[DFT-r2SCAN] Mg4RhAg2 (R-3m): atomic volume = 18.8 Å^3/atom
[r2SCAN+rVV10] AuCl6F2 (P-1): atomic volume = 22.2 Å^3/atom
[DFT-r2SCAN] Ti5Ru4Al (P4/mmm): atomic volume = 14.7 Å^3/atom
[r2SCAN+U] LiTb2FeO6 (R-3): atomic volume = 10.4 Å^3/atom
[DFT-r2SCAN] Ca3AuSi2 (P21/c): atomic volume = 25.2 Å^3/atom
[DFT-r2SCAN] B2 LuHg: atomic volume = 23.7 Å^3/atom; vs lab value: volume = 23.46 Å³/atom (diffraction)
[r2SCAN+rVV10] Rb2NaNbS4 (P-1): atomic volume = 29.4 Å^3/atom
[DFT-r2SCAN] Ca3Au8Si3 (C2/m): atomic volume = 19.4 Å^3/atom
[r2SCAN+rVV10] Sr2CaSnO (P4/mmm): atomic volume = 25.3 Å^3/atom
[r2SCAN+rVV10] Sr5Ge2Sb2 (Cmce): atomic volume = 33.8 Å^3/atom
[DFT-r2SCAN] ScCm2NbO7 (Imma): atomic volume = 13.3 Å^3/atom
[r2SCAN+rVV10] Pb2AsI (R-3m): atomic volume = 32.6 Å^3/atom
[DFT-r2SCAN] RbBi3O4Br2 (Amm2): atomic volume = 21.9 Å^3/atom
[DFT-r2SCAN] La2Rh4GaSb3 (P-4m2): atomic volume = 21.0 Å^3/atom
[r2SCAN+rVV10] K2Pd3ThS6 (Fmmm): atomic volume = 24.1 Å^3/atom
[r2SCAN+rVV10] Y6BiSe5 (C2/m): atomic volume = 24.9 Å^3/atom